First-principles data

[r2SCAN+SOC] YRhAuCu (Pmmm): E_f = -0.57 eV/atom
[DFT-r2SCAN] Ga2Se5 (I4/m) (remark: without LO-TO splitting): maximum zone-center phonon frequency (no LO-TO splitting) = 293 1/cm
[HISS] RuCu3 (Pmmm): calculated band gap E_g = 0.00 eV
[DFT-HSE06] CaLaPd2As2 (P-3m1), +2.4% uniaxial strain parallel to [11-20]: V/N = 22.0 Å3/atom
[PET-OMat-S (machine-learned potential)] CdHg4S5 (Imm2) (remark: without LO-TO splitting): maximum zone-center phonon frequency (no LO-TO splitting) = 262 1/cm
[PET-MAD-S 1.6 (machine-learned potential)] KAg2SbSe3S (Cm) (remark: doubtful: it relaxed to a cell whose proportions differ from the given one's by over 8%; without LO-TO splitting): maximum zone-center phonon frequency (no LO-TO splitting) = 347 1/cm
[GAM] LiO (C2/m), -1.2% uniaxial strain parallel to [010]: V/N = 9.3 Å3/atom [measured: unstrained LiO (P63/mmc): volume 8.37 Å³/atom (diffraction)]
[DFT-PBEsol] Ta6NiPt3 (Amm2), ε_biax = +1.5% in the (100) plane, all other strains zero: average nearest-neighbor distance = 2.714 Å, distance from platinum to the closest atom in its first coordination shell = 2.662 Å, longest Pt–neighbour distance in the first coordination sphere = 3.314 Å
[PET-MAD-S 1.6 (machine-learned potential)] HfTi2Mg (P4/mmm): elastic stiffness coefficient c44 = 54.59 GPa, Poisson's ratio (Voigt–Reuss–Hill average) = 0.349, polycrystalline longitudinal sound velocity = 4.391 km s⁻¹, polycrystalline shear wave velocity = 2.117 km s⁻¹, Debye temperature derived from elastic moduli = 263.3 K
[BEEF-vdW] Zr2Co (I4/mcm): V/N = 18.5 Å3/atom [measured: volume 18.62 Å³/atom (diffraction)]
[DFT-HSE06] rutile SnO2, ε_biax = +3% in the (100) plane, all other strains zero: calculated band gap E_g = 2.18 eV [measured: unstrained SnO2 (tetragonal, P42/mnm): band gap 3.6 eV]
[r2SCAN+D3(BJ)] VZnBr4 (C2/m) (remark: not the ground state): V/N = 25.3 Å3/atom
[DFT-HSE06] Bi2O2Se (I4/mmm): calculated band gap E_g = 1.15 eV
[DFT-HSE06] Y2NS (R3m) (remark: without LO-TO splitting): maximum zone-center phonon frequency (no LO-TO splitting) = 409 1/cm
[DFT-r2SCAN] TiTaCo2Si2 (Amm2): ρ_calc = 8.605 g/cm3, average nearest-neighbor distance = 2.428 Å, cell parameter a = 3.827 Å, cell length b = 3.210 Å, cell parameter along the c axis = 12.66 Å, average distance from the Co site to the atoms in its nearest-neighbour shell = 2.514 Å
[r2SCAN+rVV10] Zr2SSe3 (P-1): ρ_calc = 4.857 g/cm3, average nearest-neighbor distance = 2.621 Å, cell parameter a = 6.677 Å, cell length b = 7.521 Å, cell parameter along the c axis = 7.522 Å, average of the 6 shortest interatomic distances from the Zr site = 2.660 Å
[DFT-PBEsol] SrBe2PAs (I4mm): E_f = -0.67 eV/atom
[PET-MAD-S 1.6 (machine-learned potential)] NaSrAlH6 (F-43m): polycrystalline longitudinal sound velocity = 5.333 km s⁻¹, polycrystalline shear wave velocity = 3.405 km s⁻¹, Debye temperature derived from elastic moduli = 496.4 K
[DFT-r2SCAN] SnSi3 (P-4m2), at 2 GPa: lowest zone-centre optic mode frequency (negative when imaginary) = 102.7 1/cm
[mBEEF] CuFeS2 (C2): electronic density of states near the Fermi level (within about 0.4 eV) = 0.740 states/eV per atom
[HSEsol] anti-Ruddlesden–Popper Ca4As2O (I4/mmm): calculated band gap E_g = 1.90 eV
[SevenNet-l3i5 (machine-learned potential)] Ti8CN (Fm-3m): V/N = 14.8 Å3/atom
[DFT-PBEsol] Sc4AsSb2Bi (P2/m), under biaxial strain of -1.2% in the (001) plane: V/N = 23.4 Å3/atom
[DFT-r2SCAN] NbIrP (P-62m): resistivity ρ at 300 K = 205.7 μΩ cm
[DFT-HSE06] Zr3STe5 (P3m1) (remark: doubtful: it includes the strain energy of another functional's geometry): E_f = -1.17 eV/atom
[DFT-HSE06] HfTiZrNi4Sb4 (I-4): E_f = -0.73 eV/atom
[DFT-PBEsol] CsBeBr2Cl (Cmc2_1): calculated band gap E_g = 4.75 eV
[PET-OMAD-S (machine-learned potential)] CuGeAsTe (R3m): lowest zone-centre optic mode frequency (negative when imaginary) = 39.96 1/cm
[DFT-r2SCAN] MgCdSSe (P6_3mc) (remark: without LO-TO splitting): maximum zone-center phonon frequency (no LO-TO splitting) = 344 1/cm
[DFT-PBEsol] Cs2HfBr2I4 (C2/m): E_f = -1.59 eV/atom
[GAM] CsRbHOCl (P1): V/N = 28.6 Å3/atom
[DFT-HSE06] ZnScInSSe3 (P1): calculated band gap E_g = 2.96 eV